1. CaCdSb in P$\bar{6}$2m: PBE+D3(BJ) formation energy -0.6 eV per atom
2. AlBN$_2$ in Pmm2: rev-vdW-DF2 (remark: doubtful) hole mass (harmonic mean over directions) 1.085 m_e
3. ordered Sn$_{0.5}$Si$_{0.5}$O$_2$ in Pc, under biaxial strain of +1% in the (001) plane: GGA-PBEsol calculated smallest direct gap 2.640 eV
4. CoAs in Cmc21: GGA-PBEsol volume 13 Å³ per atom; vs expt.: CoAs (Cmcm): volume = 13.43 Å³/atom (diffraction)
5. TiSSe in P3m1: optB88-vdW lowest optical phonon at the zone centre (negative if imaginary) 123.6 cm⁻¹
6. GdNi$_2$Al$_3$ in P6/mmm: PBE+U volume 16 Å³ per atom
7. Nb$_5$MoC$_3$P$_3$ in P3m1: r²SCAN volume 13 Å³ per atom
8. IrCo2Al in P4/mmm: LDA density of states within about 0.2 eV of the Fermi level 1.146 states/eV per atom, mean Fermi velocity 2.393 10⁵ m/s, spin polarisation near the Fermi level 10.63 %, largest spin moment on one atom 0.893 μB
9. FeNi$_2$Se$_4$ in Fd$\bar{3}$m: GGA-PBEsol volume 17 Å³ per atom
10. MgLi$_3$ in P6$_3$/mmc: GGA-PBEsol (remark: doubtful) density of states at the Fermi level 0.395 states/eV per atom
11. ordered Hg$_{0.5}$Zn$_{0.5}$Se in P3m1: GGA-PBE lowest optical phonon at the zone centre (negative if imaginary) 30.59 cm⁻¹
12. Tl$_2$MnAlO$_4$ in Imma: r²SCAN magnetic moment 0.0 μB per atom